Cd$_3$Pb$_3$S$_2$Se$_4$ (P4mm), (110) in-plane biaxial strain of +1.6%, no out-of-plane cell relaxation by PBE -> calculated band gap 0.00 eV
Al$_3$Ga$_5$P$_4$As$_4$ (R3m) by MACE-MPA-0 (machine-learned potential) (remark: without LO-TO splitting) -> highest zone-center phonon frequency 427 cm⁻¹
MgAl2O4 spinel (Fd-3m) by HSE06@PBE -> calculated band gap 7.07 eV
NbLaBa$_2$S$_6$ (C2/m), biaxial ε$_∥$ = +1.6%, (001) plane by WC -> calculated smallest direct gap 0.611 eV
MoP (P-6m2), +2% biaxial strain in the (10-10) plane by r2SCAN (remark: without LO-TO splitting) -> highest zone-center phonon frequency 392 cm⁻¹ [observed: unstrained MoP (P-6m2): highest zone-centre phonon 409 cm⁻¹ (single crystal, Raman at room temperature)]
VOF3 (Pnc2) by PET-OMat-S+D3(BJ) (machine-learned potential) -> volume 13.7 Å³ per atom [observed: VOF3 (P21/c): volume 13.02 Å³/atom (183 K, diffraction)]
CdPbSSe (R3m), (11$\bar{2}$0) in-plane biaxial strain of +3%, no out-of-plane cell relaxation by PET-OMAD-S (machine-learned potential) -> energy relative to the unstrained cell 17.10 meV/atom, mean in-plane stress, positive in tension 3.506 GPa
RuMnO$_3$ (R3c), biaxial ε$_∥$ = +1%, (0001) plane by CHGNet 0.3.0 (machine-learned potential) -> energy relative to the unstrained cell 0.499 meV/atom, mean in-plane stress, positive in tension 0.808 GPa
Al$_3$TiNi$_4$ (Im$\bar{3}$m), in the unit cell of Ni$_4$Al$_3$Sn by PBEsol -> bulk modulus 144 GPa
TaAlPb$_2$O$_6$ (P4/mmm), biaxial ε$_∥$ = -1%, (001) plane by PBE -> hole mass (harmonic mean over directions) 0.531 m_e, energy relative to the unstrained cell 2.935 meV/atom, mean in-plane stress, positive in tension -3.557 GPa
NbHfCo$_4$Si$_4$ (Cmmm), (010) in-plane biaxial strain of +2.4%, no out-of-plane cell relaxation by PBE -> density of states within about 0.2 eV of the Fermi level 0.604 states/eV per atom, energy relative to the unstrained cell 19.89 meV/atom, mean in-plane stress, positive in tension 9.607 GPa
Hf$_2$SrBaO$_6$ (Fm$\bar{3}$m) by PBEsol -> calculated band gap 3.59 eV
SnGe3 (P63mc) by r2SCAN (remark: doubtful: it includes the strain energy of another functional's geometry) -> formation energy 0.06 eV per atom
Heusler Co$_2$VSi by PBE -> net magnetic moment 0.75 μB per atom
SnZrCo$_2$H$_6$ (Amm2), (001) in-plane biaxial strain of +1.6%, no out-of-plane cell relaxation by PBEsol -> mean distance to the nearest neighbour 1.730 Å, shortest distance from H to its first shell of neighbours 1.547 Å, longest distance from H to its first shell of neighbours 1.753 Å
molybdenum(IV) selenide, freestanding sheet, biaxial in-plane strain ε = +1% by GLLB-SC -> calculated band gap 2.03 eV